First-principles data

Task: estimate the r2SCAN+D3(BJ) result for a neutral V_{In} center (next to 2 As and 2 P) in In3PAsSb (No. 115) (vs. pure elements, 24 atoms/cell) (remark: doubtful: it includes the strain energy of another functional's geometry).
Answer: energy of formation 4.26 eV

Task: estimate the vdW-DF3-opt2 result for a neutral V_{Al} center in Hf6RuAl2 (No. 189) (vs. pure elements, 27 atoms/cell) (remark: doubtful: it includes the strain energy of another functional's geometry).
Answer: energy of formation 2.98 eV

Task: estimate the r2SCAN result for Ta substituting for Ti in ZrTiSi2O8 (Cm) (1 in 4).
Answer: lattice parameter a 12.00 Å, b lattice parameter 3.659 Å, lattice constant c 6.887 Å, ⟨dNN⟩ (dopant site, 5-fold coordination) 1.960 Å and volumetric strain based on volume per atom 1.045 %

Q: What does r2SCAN give for Na2BaFeV2O8 (No. 164)?
A: The lattice parameter a is 5.570 Å, the lattice constant c is 7.002 Å, the volumetric mass density is 4.140 g/cm^3, the mean nearest-neighbour (NN) spacing is 1.898 Å and the mean nearest-neighbor distance dNN(Na) is 2.298 Å.
As measured, it has a = 5.573, c = 7.103 Å (293 K, diffraction).